NbW3 [Immm], at a pressure of 4 GPa / SevenNet-0 (machine-learned potential) / cell volume per atom: 16.4 Å^3/atom
La2Ni3Ge [P-6m2], -0.5% biaxial strain in the (0001) plane / GGA-PBEsol / cell volume per atom: 19.3 Å^3/atom
KClF6 [R-3], +2.25% [11-20] uniaxial strain / SevenNet-l3i5 (machine-learned potential) (remark: doubtful) / cell volume per atom: 15.1 Å^3/atom
m-lanthanum niobate, (010) in-plane biaxial strain of +2% / GGA-PBEsol / cell volume per atom: 13.9 Å^3/atom; vs measured: unstrained LaNbO4 (C2/c): volume = 13.95 Å³/atom (diffraction)
ordered ZnSe0.5Te0.5 [I-42d] / TASK / hole effective mass (harmonic mean over directions): 0.377 m_0
Mg4SiGeO8 [F-43m] / DD-r²SCANH / calculated minimum direct band gap: 7.965 eV
Cu2ZnPbS4 [I-42m] / PET-OMAD-S (machine-learned potential) / C44: 34.46 GPa / VRH Poisson's ratio: 0.343 / longitudinal wave velocity of the polycrystalline aggregate: 4.329 km/s / aggregate shear-wave velocity V_S: 2.118 km/s / θ_D from the mean sound velocity: 260.4 K
Ba2AgSi [R3m] / GGA-PBEsol (remark: doubtful) / 300 K lattice-scattering resistivity in the basal plane: 40.08 uOhm cm / 300 K lattice-scattering resistivity along c: 149.5 uOhm cm / electron-phonon coupling parameter: 0.186 / electronic mean free path at T = 300 K: 9.167 nm
Sr5CaGa4As8 [C2] / r²SCAN+D3(BJ) / electron effective mass: 0.34 m_0
Ac4N2TeSeI2 [Cm] / HSE06 hybrid DFT (remark: doubtful: it includes the strain energy of another functional's geometry) / formation energy referenced to the C2/m phases of Ac2NSeI and Ac2NTeI: 10.01 meV per atom
N (nitrogen) [C2/c], +2% uniaxial deformation along [001], cell otherwise fixed / vdW-DF-cx / calculated band gap: 7.29 eV; vs measured: N2 (Pa-3): optical gap = 8.5 eV (film, 6 K, VUV absorption)
CdZn2STe2 [I-4m2], -1.5% [001] uniaxial strain / GGA-PBEsol / lowest Γ-point phonon frequency excluding acoustic modes (imaginary reported as negative): 37.06 cm-1
MgSn3S2Se2 [R3m] / r2SCAN meta-GGA (remark: without LO-TO splitting) / highest optical phonon frequency at Γ: 260 cm-1
Nb3TiC2N2 [Pmm2], on the lattice of Nb3VC2N2 / HSE12+SOC / calculated band gap: 0.00 eV
Ni2ZnGe [P4/mmm] / HSE06 hybrid DFT / formation energy per atom: -0.27 eV atom⁻¹
Cu3Ni [P63/mmc], lattice fixed to that of Cu3Al / PBEsol+DMFT / largest persistent d-electron local moment in the paramagnet: 0.237 Bohr magnetons / largest unscreened (instantaneous) d-shell local moment: 0.985 Bohr magnetons / effective mass enhancement: 1.509
ordered GaP0.8Sb0.2 [Imm2], under biaxial strain of +1% in the (100) plane, other dimensions fixed / r2SCAN meta-GGA / calculated band gap: 0.93 eV
TaCu5 [P-62m] / EAM (force field) / lowest Γ-point phonon frequency excluding acoustic modes (imaginary reported as negative): 101.0 cm-1
Ba3Fe2PbO9 [P-3m1] / vdW-DF2 (remark: not the ground state; doubtful: it includes the strain energy of another functional's geometry) / formation energy per atom: -2.22 eV atom⁻¹
SrAgO2 [P4/mmm], +0.8% uniaxial strain along [001] / r²SCAN+D4 / cell volume per atom: 14.8 Å^3/atom
Li2CdGeBr6 [R3], on the lattice of Li2CdSnBr6 / DFT-LDA / ⟨ε_∞⟩: 4.822 / direction-averaged n(0): 2.196 / birefringence n_∥ − n_⊥ relative to the optic axis: 0.030
BeAg2GeSe4 [I-4] / r2SCAN meta-GGA / cell volume per atom: 23.0 Å^3/atom
Al2TeSe [R3m] / PBEsol+D3 / formation energy per atom: -0.47 eV atom⁻¹
FrRuCl4F2 [P-1] / PBEsol+SOC (remark: not the ground state) / magnetic moment: 0.37 μ_B/atom